Simulation summary

| crystal | space group | system | experimental value | theory | remark | result |
|---|---|---|---|---|---|---|
| hexagonal Nb-Cu-Al compound NbCu₂Al | P6₃/mmc | - | - | PET-OMat-S (machine-learned potential) | - | E_form -0.07 eV/atom |
| hexagonal TaCr₆Ge₆ (tantalum chromium germanide) | P6/mmm | - | - | SOGGA | - | cell volume per atom 13.2 Å³ per atom |
| tetragonal Co-Sn compound CoSn₄ | P4/nbm | (001) biaxial strain, ε = -0.5% | - | HISS | - | cell volume per atom 21.7 Å³ per atom |
| monoclinic RbTlP (rubidium thallium phosphide) | C2/m | - | - | DFT (r2SCAN) | - | cell volume per atom 30.4 Å³ per atom |
| trigonal KCdCrBr₆ (potassium cadmium chromium bromide) | P312 | - | - | DD-PBE0 | - | maximum atom-resolved spin moment 3.050 μB |
| Ag2SnSSe2 | Cmc21 | +3.38% shear strain between [010] and [100] | - | PET-MAD-S 1.6 (machine-learned potential) | - | energy difference ΔE with respect to the unstrained lattice 0.635 meV per atom; shear stress σ_s 0.232 GPa |
| hexagonal Ti-Cu-In compound Ti₃Cu₂In₃ | P6̄2m | - | - | rVV10 | - | cell volume per atom 17.8 Å³ per atom |
| KMgBiI6 | P312 | +1.5% biaxial strain in the (0001) plane, other dimensions held | - | DFT (r2SCAN) | doubtful | m_h* (harmonic average over directions) 2.372 m_0 |
| Fe6InGa3Al2 | Cm | - | - | PBEsol+SOC | - | mean density of states in a window of roughly ±0.4 eV centred on E_F 1.043 states/eV per atom; maximum atom-resolved spin moment 1.793 μB; largest single-atom μ_orb (magnitude) 0.063 μB |
| monoclinic W₂Ge₃ (tungsten germanide) | C2/m | - | - | PET-OMAD-S (machine-learned potential) | - | cell volume per atom 16.7 Å³ per atom |
| CuO | P3221 | - | CuO (C2/c): volume = 10.13 Å³/atom (diffraction) | rev-vdW-DF2 | - | cell volume per atom 9.5 Å³ per atom |
| monoclinic CdZnGeO₄ | P2/m | - | - | MACE-MPA-0 (machine-learned potential) | - | Hill-averaged shear modulus G_H 51.82 GPa; modulus of elasticity (Hill average) 139.8 GPa; Voigt-Reuss-Hill Poisson ratio ν_VRH 0.349; speed of sound (longitudinal, polycrystalline) 5.793 km s⁻¹; polycrystalline shear wave velocity 2.789 km s⁻¹; Debye temperature derived from elastic moduli 417.3 K |